When Ru3Rh (P-6m2, hexagonal) is calculated with r2SCAN (remark: without LO-TO splitting), the top optical phonon is 265 cm-1. When ordered Ge0.5Si2.5N4 (I-4, tetragonal) is calculated with GFN1-xTB (tight binding) (remark: without LO-TO splitting), the top optical phonon is 800 cm-1. When ordered AlP0.5Sb0.5 (P3m1, trigonal) (-1.5% uniaxial strain along [11-20]) is calculated with PBEsol+D3 (remark: without LO-TO splitting), the top optical phonon is 425 cm-1. When YScGaN3 (P3m1, trigonal) (on the lattice of YScInN3) is calculated with PBE (remark: without LO-TO splitting), the top optical phonon is 539 cm-1. We ran MACE-MPA-0 (machine-learned potential) on Ni6BGa2 (P-62m, hexagonal) (remark: without LO-TO splitting) and found that its top optical phonon is 539 cm-1. We ran SevenNet-l3i5 (machine-learned potential) on rutile PbO2 (-1% uniaxial strain along [001]) (remark: without LO-TO splitting) and found that its top optical phonon is 560 cm-1. Experimentally, unstrained PbO2 (P42/mnm) has a highest zone-centre phonon of 653 cm⁻¹ (Raman). When ordered Ga0.5Al0.5As0.5Sb0.5 (P3m1, trigonal) (+0.8% biaxial strain in the (0001) plane) is calculated with LDA (remark: without LO-TO splitting), the top optical phonon is 323 cm-1. When SrMg (Pm-3m, cubic) (at 4 GPa) is calculated with PBE (remark: without LO-TO splitting), the top optical phonon is 202 cm-1. When SiSn (F-43m) (+2% uniaxial strain along [111]) is calculated with PBE (remark: without LO-TO splitting), the top optical phonon is 332 cm-1. When Ba2FeNbO6 (P4/mmm, tetragonal) is calculated with MACE-MPA-0 (machine-learned potential) (remark: without LO-TO splitting), the top optical phonon is 637 cm-1. When Ru7Co (Amm2, orthorhombic) is calculated with GFN1-xTB (tight binding) (remark: without LO-TO splitting), the top optical phonon is 222 cm-1. We ran PBE+D3(BJ) on HfSnS2Se2 (P3m1, trigonal) (at 4 GPa) (remark: without LO-TO splitting) and found that its top optical phonon is 344 cm-1. We ran SevenNet-l3i5 (machine-learned potential) on Cs2PbSnI6 (P4/m, tetragonal) (remark: without LO-TO splitting) and found that its top optical phonon is 102 cm-1. We ran PET-MAD-S 1.6 (machine-learned potential) on TaNi2 (I4/mmm, tetragonal) (remark: without LO-TO splitting) and found that its top optical phonon is 268 cm-1. When IrCu2 (I4/mmm, tetragonal) is calculated with PBEsol (remark: without LO-TO splitting), the top optical phonon is 244 cm-1. When B2 VRu (Pm-3m, cubic) (+1% biaxial strain in the (001) plane) is calculated with SevenNet-l3i5 (machine-learned potential) (remark: without LO-TO splitting), the top optical phonon is 34 cm-1. We ran PET-OMat-S (machine-learned potential) on NaAgCr2F8 (Immm, orthorhombic) (remark: without LO-TO splitting) and found that its top optical phonon is 544 cm-1. We ran PBE on ordered ZnSe0.5Te0.5 (P3m1, trigonal) (-0.75% biaxial strain in the (11-20) plane) (remark: without LO-TO splitting) and found that its top optical phonon is 202 cm-1. We ran SevenNet-l3i5 (machine-learned potential) on ordered Hg0.5Mg0.5S0.75Se0.25 (P3m1, trigonal) (remark: without LO-TO splitting) and found that its top optical phonon is 333 cm-1. When PbSi4C5 (R3m) is calculated with GFN1-xTB (tight binding) (remark: without LO-TO splitting), the top optical phonon is 866 cm-1. We ran Stillinger-Weber (force field) on ordered Cd0.5Zn0.5S (R3m, rhombohedral) (-1.5% biaxial strain in the (10-10) plane, other dimensions held) (remark: without LO-TO splitting) and found that its top optical phonon is 470 cm-1. We ran rev-vdW-DF2 on CdSnO2 (P4mm, tetragonal) (on the lattice of PbSnO2) (remark: without LO-TO splitting) and found that its top optical phonon is 491 cm-1. We ran PBEsol on Li2O (Pn-3m, cubic) (remark: without LO-TO splitting) and found that its top optical phonon is 754 cm-1. In the lab, Li2O (antifluorite, Fm-3m) shows a highest zone-centre phonon of 520 cm⁻¹ (powder, Raman spectroscopy). When ordered AlSe0.5S0.5 (P-6m2, hexagonal) is calculated with r²SCAN+rVV10 (remark: without LO-TO splitting), the top optical phonon is 483 cm-1. We ran PET-OMAD-S (machine-learned potential) on Zn2HgS2Te (P3m1) (remark: without LO-TO splitting) and found that its top optical phonon is 309 cm-1. We ran MACE-MPA-0 (machine-learned potential) on MnCuCo2Pt2Ni2 (P4/mmm) (remark: without LO-TO splitting) and found that its top optical phonon is 242 cm-1. When ordered PbS0.5Te0.5 (P3m1, trigonal) is calculated with PBE (remark: without LO-TO splitting), the top optical phonon is 190 cm-1. When ordered Sn1.5Ge0.5C (P3m1, trigonal) is calculated with PET-OMat-S (machine-learned potential) (remark: without LO-TO splitting), the top optical phonon is 528 cm-1. We ran PET-OMat-S (machine-learned potential) on Cu3In5 (Pm, monoclinic) (remark: without LO-TO splitting) and found that its top optical phonon is 180 cm-1. When ordered RuNiGe0.5Si0.5 (P-6m2, hexagonal) is calculated with PET-OMat-S (machine-learned potential) (remark: without LO-TO splitting), the top optical phonon is 351 cm-1. We ran r2SCAN on ZrN (Fm-3m, cubic) (on the lattice of TiN) (remark: without LO-TO splitting) and found that its top optical phonon is 725 cm-1. We ran PBE on ordered SnS0.5Se0.5 (P4/mmm, tetragonal) (-1.6% uniaxial strain along [100]) (remark: without LO-TO splitting) and found that its top optical phonon is 91 cm-1.